First-principles data

DD-r2SCANH with spin-orbit coupling run on Y4Ga4O11 (P1) finished: Eg^dir − Eg (DD-r2SCANH) = 0.27 eV
r2SCAN+U run on (110) NiTiTeO6 surface (P42nm) finished: VBM depth below vacuum = 7.5 eV
r2SCAN run on (10-10) α-quartz-type BeF2 surface finished: γ_surf = 0.9 J m-2
r2SCAN run on BaGa12O19 (P63mc) finished: total magnetic moment per atom = 0.0 μB/atom
HSE06 run on Al2SbP (I-42d) finished: lattice thermal conductivity along the most conductive direction at 300 K from the Boltzmann transport equation with HSE06 = 32.76 W m-1 K-1
r2SCAN+rVV10 run on ZrRhCu2 (Pmmn), (101) surface finished: work function φ = 3.5 eV
r2SCAN run on ZrTaSb (I4/mmm) finished: shear modulus of elasticity = 47 GPa, Young's modulus of elasticity = 128 GPa
r2SCAN with the gap of HSE06, with independent particles run on PbSnO4 (P3121) finished: largest principal static electronic refractive index n(0) = 2.09, oscillator energy in the single-oscillator model of refractive index dispersion = 5.3 eV
HSE06 run on Na4Mn5O12 (C2/c) finished: theoretical E_gap = 2.9 eV
linear response in LDA run on Sc3Se2S2 (C2/m) finished: maximum Stoner product Iχ_0 = 0.32
r2SCAN+rVV10 run on (11-20) Ca4ZnSe5 surface (R3m) finished: VBM depth below vacuum = 4.9 eV
r2SCAN run on (20-21) ReIr3 surface (P63/mmc) finished: γ_surf = 3.0 J m-2
HSE06 run on Hf2ZrSiO8 (I-42m) finished: theoretical E_gap = 5.9 eV
HSE06 run on Mg2Ga2Te2S3 (P-3m1) finished: total magnetic moment per atom = 0.0 μB/atom
r2SCAN run on MgNb2O6 (P42/mnm) finished: volume = 11 Å³/atom [experimental value: MgNb2O6 (Pbcn): volume = 11.31 Å³/atom (diffraction)]
HSE06 run on Na2ZrTe3 (C2/m) finished: theoretical E_gap = 1.3 eV